## tetragonal Ti2FeCo9 in P4/mmm, No. 123
DFT (r2SCAN) results
remark: doubtful
atomic volume: 11.4 Å^3/atom

## Ti3Pt3Ge2Si in Imm2
PBEsol+DMFT results
largest paramagnetic-state d-shell local moment at long times: 0.067 μ_B
maximum equal-time d-shell moment: 1.576 μ_B

## Mn4GaGe3 in R3
DFT (PBEsol) results
atomic volume: 12.8 Å^3/atom

## trigonal NbTa2SiC4 in P3m1, No. 156
PET-MAD-S 1.6 (machine-learned potential) results
enthalpy of formation: -0.11 eV atom⁻¹

## trigonal HfTi4S10 in P-3m1, No. 164, +3% biaxial strain in the (0001) plane
r2SCAN+D3(BJ) results
cell length a: 3.558 Å
unit-cell edge length c: 28.18 Å
ρ: 3.713 g/cc
average nearest-neighbour interatomic distance: 2.467 Å
shortest Hf–X distance (X in the first shell): 2.520 Å
longest Hf–neighbour distance in the first coordination sphere: 2.520 Å

## orthorhombic Y3Pd3Zn2Cd in Amm2, No. 38
DFT (PBEsol) results
calculated electronic band gap: 0.00 eV

## tetragonal ZrHf2N in P4/nmm, No. 129
DFT (PBEsol) results
ρ: 11.36 g/cc
average nearest-neighbour interatomic distance: 2.426 Å
cell length a: 3.222 Å
unit-cell edge length c: 13.02 Å
average first-shell bond length around the Hf site: 3.002 Å

## tetragonal La6Sn3O2 in I4/mmm, No. 139
DFT (r2SCAN) results
density of electronic states g(E) within roughly 0.4 eV on either side of the Fermi level: 0.498 states/eV per atom

## monoclinic In2Ge2O7 in C2/m, No. 12, at 9 GPa
hybrid DFT (HSE06) results
CBM effective mass: 0.30 m₀

## triclinic C4H5N3O5 in P-1, No. 2, at 2 GPa
r2SCAN+D3(BJ) results
cell length a: 6.103 Å
cell length b: 6.694 Å
unit-cell edge length c: 7.686 Å
ρ: 1.999 g/cc
average nearest-neighbour interatomic distance: 1.138 Å
shortest H–X distance (X in the first shell): 0.973 Å
experimental value: C4H5N3O5 (P-1): a = 6.302, b = 6.923, c = 8.233 Å (single crystal, 170 K, single-crystal X-ray diffraction, on the paper's own axes)

## hexagonal Mn5Au in P-62m, No. 189
optB88-vdW results
magnetic moment per atom: 2.81 μB per atom

## tetragonal Rb2BaSiSe4 in I-42m, No. 121
SG4 results
enthalpy of formation: -1.08 eV atom⁻¹

## tetragonal SrMoS4 in I4_1/amd, No. 141, +1.5% biaxial strain in the (001) plane
M06-SX results
calculated minimum direct energy gap: 2.207 eV

## rhombohedral In3B2P5 in R-3m, No. 166
MACE-MPA-0 (machine-learned potential) results
remark: doubtful: it relaxed to a cell whose proportions differ from the given one's by over 8%; without LO-TO splitting
maximum zone-center phonon frequency (no LO-TO splitting): 698 cm^-1

## hexagonal ZrCo6Ge4Si2 in P-6m2, No. 187
DFT (r2SCAN) results
density of electronic states g(E) within roughly 0.4 eV on either side of the Fermi level: 0.568 states/eV per atom

## rhombohedral KSmS2 in R-3m, No. 166
SCAN+rVV10 results
atomic volume: 26.7 Å^3/atom
experimental value: volume = 26.78 Å³/atom (293 K, diffraction)